First-principles data

[PET-OMat-S (machine-learned potential)] monoclinic CoNi₂PdGe₄ in Pm: volume = 14.3 A^3/atom
[SevenNet-l3i5 (machine-learned potential)] tetragonal HfAu₂ in I4/mmm, 9 GPa: volume = 17.8 A^3/atom
[HSE06 hybrid DFT] rhombohedral Zr₂Ta₃Cr in R3̄m, +1.2% [11̄00] uniaxial strain: DOS within ~0.2 eV of EF = 0.745 states/eV per atom
[r2SCAN meta-GGA] rhombohedral BiGaCl₆ in R3̄: computed band gap Eg = 2.94 eV
[HSE06+D3] triclinic C₁₈H₁₀Cl₂O₂S₂ in P1̄, 2 GPa: computed smallest valence-to-conduction band gap at the same k-point = 1.952 eV; vs measured: C18H10Cl2O2S2 (P-1) at ambient pressure: optical gap 2.08 eV (295 K, optical spectroscopy)
[WC] tetragonal NbPt₅Cu₂ in I4/mmm (remark: doubtful: the average over energy may be far from the value at the Fermi level itself, and can even change the other way): DOS within ~0.2 eV of EF = 0.463 states/eV per atom
[PET-OMat-S (machine-learned potential)] Ti4NiAg in P4/mmm: elastic constant C44 = 74.25 GPa, ν_VRH = 0.301, polycrystalline longitudinal sound velocity = 5.593 km/s, shear sound speed (polycrystalline) = 2.983 km/s, Debye temperature from elastic wave velocities = 393.6 K
[BEEF-vdW] monoclinic La₂Mn₂Al₂C in C2/m, magnetic moments reversed on every other (010) plane (remark: doubtful: it includes the strain energy of another functional's geometry): E − EFM (FM-initialized reference) = 16.89 meV per Mn atom